First-principles data

## wurtzite tin monocarbide, +1.5% equibiaxial strain in (0001)
PBE0@PBE results
calculated minimum vertical band gap: 2.013 eV

## Nb1 O8 Ti3 in P2/m, no. 10
r2SCAN results
theoretical density: 4.673 g cm⁻³
average nearest-neighbour interatomic distance: 1.971 Å
cell length a: 4.666 Å
unit-cell edge length b: 2.973 Å
cell parameter along the c axis: 9.337 Å
β (conventional cell): 90.53 degrees

## As1 Ga7 P6 in Cm, no. 8
GFN1-xTB (tight binding) results
G$_H$: 36.74 GPa
Young's modulus (Voigt–Reuss–Hill average): 93.23 GPa
polycrystalline Poisson's ratio ν (Hill average): 0.269
Vickers hardness (empirical model): 5.548 GPa
polycrystalline longitudinal elastic wave velocity v$_l$: 5.449 km/s
transverse acoustic velocity v$_T$ in polycrystalline form: 3.064 km/s

## Co3 Fe5 Ni1 Pt1 in Amm2, no. 38, +2% equibiaxial strain in (001)
PBEsol results
magnetic moment: 1.84 μB/atom

## FeMn3Zn4 in P4/mmm
PET-OMat-S (machine-learned potential) results
remark: without LO-TO splitting
ω$_{max}$(Γ): 255 cm^-1

## Mo1 S5 Se1 W2, atomically thin sheet, uniaxial strain of +0.5% parallel to the shortest primitive vector
PBEsol results
E$_{strained}$ − E$_{unstrained}$: 0.283 meV/atom
σ$_{2D}$ (uniaxial, tensile positive): 0.684 N/m

## C1 N2 Zr3 in P$\bar{3}$m1, no. 164, uniaxial [1$\bar{1}$00] strain of +2.25%, laterally clamped
PBEsol results
calculated band gap: 0.00 eV

## Hf2NbO6 in P-3m1
r2SCAN results
volume per atom: 10.5 A^3/atom

## cuprite (dicopper oxide), at a pressure of 6 GPa
r2SCAN results
T$_m$: 1037 K
expt.: Cu2O (Pn-3m) at ambient pressure: melting point = 1508 K

## CdSnO$_3$ (cadmium metastannate) in R32, no. 155, +1.6% biaxial strain in (11$\bar{2}$0), no Poisson relaxation
CHGNet 0.3.0 (machine-learned potential) results
E$_{strained}$ − E$_{unstrained}$: 4.757 meV/atom
average in-plane stress (tensile positive): 3.604 GPa

## ordered Rb$_{1.5}$K$_{0.5}$MnO$_3$ in P6$_3$/mcm, no. 193
PBE+U results
cell length a: 5.754 Å
cell parameter along the c axis: 12.70 Å

## Ba$_2$ZnWO$_6$ (barium zinc tungstate) in Fm$\bar{3}$m, no. 225, uniaxial strain ε = +2.4% along [110]
WC results
remark: doubtful
effective mass of electrons: 1.40 mₑ